Computed values

At the r²SCAN+U level, Hf2MoO6 (P-1) (remark: the magnetic order is undecided) shows a magnetic moment of 0.2 μB per atom.
At the DFT-r2SCAN level, La4NiRh3 (Pmm2) shows a magnetic moment of 0.0 μB per atom.
According to DFT-r2SCAN, MgAl (P4/mmm) has a magnetic moment of 0.0 μB per atom.
According to DFT-r2SCAN, wolframite-type manganese molybdate (No. 13) has a magnetic moment of 0.0 μB per atom.
According to r²SCAN+U, Sr2La2CoW2O12 (No. 166) (remark: the magnetic order is undecided) has a magnetic moment of 0.2 μB per atom.
According to r²SCAN+U, cubic quadruple perovskite SrMn7O12 has a magnetic moment of 1.4 μB per atom.
According to DFT-r2SCAN, AgVI3 (Pnma) (remark: the magnetic order is undecided) has a magnetic moment of 0.6 μB per atom.
According to DFT-r2SCAN, ScTi4N5 (No. 12) has a magnetic moment of 0.0 μB per atom.
According to DFT-r2SCAN, CoSeS (No. 31) has a magnetic moment of 0.3 μB per atom.
According to DFT-r2SCAN, V8MoTc2 (No. 12) has a magnetic moment of 0.0 μB per atom.
According to r²SCAN+rVV10, Mg3O2(OH)2 (No. 164) has a magnetic moment of 0.0 μB per atom.
At the DFT-r2SCAN level, Fe6CoAl (No. 123) shows a magnetic moment of 2.2 μB per atom.
At the DFT-r2SCAN level, MgNi6As4 (No. 187) shows a magnetic moment of 0.0 μB per atom.
At the DFT-r2SCAN level, InAsS4 (No. 82) shows a magnetic moment of 0.0 μB per atom.
At the DFT-r2SCAN level, Ca2Ti3O8 (No. 12) shows a magnetic moment of 0.0 μB per atom.
According to DFT-r2SCAN, Sc5O6 (No. 12) has a magnetic moment of 0.0 μB per atom.
At the DFT-r2SCAN level, Lu3Y (No. 194) shows a magnetic moment of 0.6 μB per atom.
According to DFT-r2SCAN, Rh4InAs3 (Imm2) has a magnetic moment of 0.0 μB per atom.
According to DFT-r2SCAN, HfTi5C5 (No. 12) has a magnetic moment of 0.0 μB per atom.
At the DFT-r2SCAN level, Sc5CS4 (No. 12) shows a magnetic moment of 0.0 μB per atom.
At the DFT-r2SCAN level, SrCaTe2 (No. 164) shows a magnetic moment of 0.0 μB per atom.
According to r²SCAN+rVV10, Nd2Zr3O8Cl2 (No. 60) (remark: 4f moments left out) has a magnetic moment of 0.0 μB per atom.
At the DFT-r2SCAN level, MgCo3O6 (C2/m) (remark: the magnetic order is undecided) shows a magnetic moment of 0.0 μB per atom.
At the r²SCAN+rVV10 level, HgBeSe2 (No. 122) shows a magnetic moment of 0.0 μB per atom.
According to DFT-r2SCAN, NaLiS (P4/nmm) has a magnetic moment of 0.0 μB per atom.
At the DFT-r2SCAN level, spinel CuTi2S4 shows a magnetic moment of 0.1 μB per atom.
According to DFT-r2SCAN, Mg4SiS6 (No. 9) has a magnetic moment of 0.0 μB per atom.
In the lab, Fe0.5Pd0.5 (alloy, Fm-3m) shows a saturation moment per atom of 1.604 μB. According to DFT-r2SCAN, L10 iron palladium has a magnetic moment of 1.7 μB per atom.
At the r²SCAN+U level, scheelite-type strontium molybdate (No. 88) shows a magnetic moment of 0.0 μB per atom.
According to DFT-r2SCAN, Fe5Ga (No. 65) has a magnetic moment of 2.2 μB per atom.
At the r²SCAN+rVV10 level, Hg3TeS2 (No. 9) shows a magnetic moment of 0.0 μB per atom.
At the DFT-r2SCAN level, UV2O6 (P-31m) shows a magnetic moment of 0.4 μB per atom.